Pb2Sn2S3Se (R-3m) (-4.5% uniaxial strain along [0001]) was studied in PBEsol, where its E_strained − E_unstrained equals 8.105 meV/atom and its uniaxial stress σ (positive in tension) equals -2.173 GPa. Within r2SCAN, CaZnCu (P4/nmm) is found to have a ρ(300 K) of 15 uOhm cm. WNi3 (Pm-3m) was studied in r²SCAN+SOC, where its average DOS within approximately ±0.2 eV of the Fermi level equals 1.131 states/eV per atom, its maximum local spin moment equals 0.741 μB and its largest single-atom μ_orb (magnitude) equals 0.125 μB. Within HISS+SOC, Pb3CdTe4 (Pmmm) (-1% (001) biaxial strain) is found to have a theoretical E_gap of 0.0 eV. Within OFR2, RbMoTeO6 (P312) (+0.5% uniaxial strain along [0001]) is found to have a theoretical E_gap of 0.0 eV. ordered FeAl0.75Ga0.25Ge (I4mm) was studied in r2SCAN, where its ΔEf equals 0.0 eV per atom. Experiment gives BaMnGe (P4/nmm) an ordered moment of 3.7 μB (powder, for Mn, neutron diffraction). BaMnGe (P4/nmm) was studied in r2SCAN, where its average DOS within approximately ±0.2 eV of the Fermi level equals 0.549 states/eV per atom, its spin polarization P close to the Fermi level equals 6.27 % and its maximum local spin moment equals 4.166 μB. Within PBEsol, Ba2AlBiO6 (Fm-3m) is found to have a ΔEf of -2.3 eV per atom. Within HSEsol+SOC, Sn3S2Se4 (P3m1) is found to have a theoretical direct gap Eg,dir of 1.179 eV. Within HISS, Cu2HgSiSe2S2 (Fmm2) is found to have an electron effective mass of 0.19 m_e. Within HSE06, NiZn2Si (I4/mmm) is found to have a θD from elastic constants of 324.4 K. Within SCAN0, AuLiCuPSe4 (I-4) is found to have an atomic volume of 22 Å3/atom. Within PBEsol, CV2 (P-3m1) is found to have an average DOS within approximately ±0.4 eV of the Fermi level of 0.631 states/eV per atom, a ħω_p (directional average) of 2.477 eV, an ab-plane unscreened plasma frequency of 2.436 eV, a free-carrier plasma energy in the c direction of 2.556 eV, a direction-averaged ρλ of 23.55 10⁻¹⁶ Ω m² and a basal-plane ρλ of 24.51 10⁻¹⁶ Ω m². Ta7In (Fm-3m) was studied in r2SCAN, where its ΔEf equals 0.2 eV per atom. ordered Sn0.5Si0.5PbO4 (C2/m) was studied in r2SCAN, where its ΔEf equals -1.6 eV per atom. ScAg3As2O8 (C2/m) (at 4 GPa) was studied in TASK, where its theoretical E_gap equals 2.2 eV.